{"formula": "cinnabar (HgS)", "sg": "P3221", "xc": "PET-OMAD-S (machine-learned potential)", "remark": "doubtful: it includes the strain energy of another functional's geometry", "formation energy from the elements [eV atom⁻¹]": -0.2, "experiment": "formation enthalpy = -58.16 kJ/mol (298 K, red form)"}
{"formula": "In2O3", "sg": "P63/mmc", "case": "at 6 GPa", "xc": "DFT-LDA", "remark": "without LO-TO splitting", "highest-frequency Γ mode without LO–TO splitting [1/cm]": 652, "experiment": "In2O3 (Ia-3): highest zone-centre phonon = 636 cm⁻¹ (at 10 K, by Raman spectroscopy, on a single crystal)"}
{"formula": "CsRbKSb", "sg": "F-43m", "xc": "PBEsol+D3", "harmonic average of the effective mass of holes over crystal directions [mₑ]": 0.696}
{"formula": "LaNi2Ge", "sg": "R-3m", "xc": "hybrid DFT (HSE06)", "remark": "doubtful: it includes the strain energy of another functional's geometry", "formation energy from the elements [eV atom⁻¹]": -0.6}
{"formula": "K2CaSnO4", "sg": "P2/m", "xc": "DFT (PBEsol)", "G_Hill [GPa]": 49.45, "VRH Young's modulus [GPa]": 124.0, "ν_VRH": 0.254, "v_L (polycrystal) [km/s]": 5.955, "shear sound speed (polycrystalline) [km/s]": 3.419, "elastic Debye temperature θ_D [K]": 460.8}
{"formula": "MgZnTe2", "sg": "I-42d", "case": "-1% biaxial strain in the (110) plane", "xc": "hybrid DFT (HSE06)", "remark": "without LO-TO splitting", "highest-frequency Γ mode without LO–TO splitting [1/cm]": 262}
{"formula": "Zn2GeSiSb4", "sg": "I-4", "xc": "mBEEF", "harmonic average of the effective mass of holes over crystal directions [mₑ]": 0.074}
{"formula": "WMo3Se4Te4", "sg": "P3m1", "xc": "r2SCAN+D3(BJ)", "softest optical mode frequency at q = 0 (negative if unstable) [1/cm]": 16.23}